First-principles data

RbCaBi (space group P4/nmm) / r2SCAN with spin–orbit coupling / r2SCAN Eg w/ SOC: 1.17 eV
Rb3(AsF6)Cl2 (space group C2/m) / r2SCAN with spin–orbit coupling / r2SCAN Eg w/ SOC: 4.03 eV
Pb4SeCl6 (space group Cm) / r2SCAN with spin–orbit coupling / r2SCAN Eg w/ SOC: 1.96 eV
Cs2Rb2BeAs2 (space group R-3m) / r2SCAN with spin–orbit coupling / r2SCAN Eg w/ SOC: 1.16 eV
rhombohedral La₇PBr₁₂ (space group #148) / r2SCAN with spin–orbit coupling / r2SCAN Eg w/ SOC: 0.06 eV
triclinic C₆H₈N₂O₂S (space group #2) / r2SCAN with spin–orbit coupling / r2SCAN Eg w/ SOC: 2.79 eV
monoclinic MgGa₂I₈ (space group #12) / r2SCAN with spin–orbit coupling / r2SCAN Eg w/ SOC: 1.90 eV
rhombohedral Ba₂CdB₆O₁₂ (space group #148) / r2SCAN with spin–orbit coupling / r2SCAN Eg w/ SOC: 5.14 eV; vs observed: band gap = 4.59 eV (powder, UV-vis-NIR diffuse reflectance)
tetragonal Cs₂Sr₂BiP (space group #99) / r2SCAN with spin–orbit coupling / r2SCAN Eg w/ SOC: 1.09 eV
cubic Fr₂RbSbBr₆ (space group #225) / r2SCAN with spin–orbit coupling / r2SCAN Eg w/ SOC: 3.00 eV
orthorhombic Tl₂HgF₄ (space group #65) / r2SCAN with spin–orbit coupling / r2SCAN Eg w/ SOC: 2.12 eV
orthorhombic Na₂CuP (space group #63) / r2SCAN with spin–orbit coupling / r2SCAN Eg w/ SOC: 0.82 eV